{"compound": "ZnSiCS", "space_group": "R3m", "method": "HSE06@PBE", "computed band gap [eV]": 1.88}
{"compound": "MoSTe", "space_group": "P63mc", "system": "isolated sheet, 3-layer-thick film", "method": "DFT-PBEsol", "computed band gap [eV]": 0.00}
{"compound": "corundum-type In2O3", "space_group": "R-3c", "system": "(0001) surface, 9.7 Å film", "experimental value": "bulk In2O3 (corundum (α), R-3c): optical gap 3.7 eV", "method": "DFT-PBEsol", "computed band gap [eV]": 1.41}
{"compound": "BaSrF2Cl2", "space_group": "Imma", "method": "HSE06@PBE", "computed band gap [eV]": 7.09}
{"compound": "In3GaSb4", "space_group": "Cm", "method": "DFT (r2SCAN)", "computed band gap [eV]": 0.00}
{"compound": "TeSe5", "space_group": "C2", "system": "(100) surface, 15.8 Å film", "method": "PBE0@PBE", "remark": "doubtful: the step to a band edge, which was taken from another method's bands, may not hold here", "computed band gap [eV]": 1.42}
{"compound": "tetragonal GeO2", "experimental value": "band gap 4.68 eV (rutile)", "method": "HSE03", "computed band gap [eV]": 3.24}
{"compound": "MoRuNi", "space_group": "C2/m", "system": "(100)-oriented surface, 9.3 Å thin film", "method": "DFT (r2SCAN)", "computed band gap [eV]": 0.00}
{"compound": "Be2SiGeAs2P2", "space_group": "P1", "method": "PBE+D3", "computed band gap [eV]": 0.00}
{"compound": "TlInS2-III", "system": "(11-20)-oriented surface, 9.6 Å thin film", "experimental value": "bulk TlInS2 (C2/c): band gap 2.2 eV (indirect)", "method": "DFT (LDA)", "computed band gap [eV]": 0.57}
{"compound": "Mg2CdZnO4", "space_group": "P4mm", "system": "(110)-oriented surface, 11.1 Å thin film", "method": "HSE06@PBE", "computed band gap [eV]": 2.29}
{"compound": "CuZnS2", "space_group": "P3m1", "system": "(11-20) surface, 7.5 Å film", "method": "DFT (r2SCAN)", "computed band gap [eV]": 0.00}
{"compound": "stishovite (SiO2)", "experimental value": "optical gap 8.75 eV (single crystal, 290 K, optical absorption threshold)", "method": "GLLB-SC", "computed band gap [eV]": 8.23}
{"compound": "Ag4Br3Cl", "space_group": "Pm-3m", "method": "RPBE", "computed band gap [eV]": 0.81}
{"compound": "TiCu", "system": "(001) slab, about 12 Å thick, with tungsten in place of the outermost titanium", "method": "DFT (r2SCAN)", "computed band gap [eV]": 0.00}
{"compound": "CuBiSCl2", "space_group": "Cmcm", "experimental value": "band gap 1.44 eV (polycrystal, optical transmission)", "method": "HSEsol", "computed band gap [eV]": 1.62}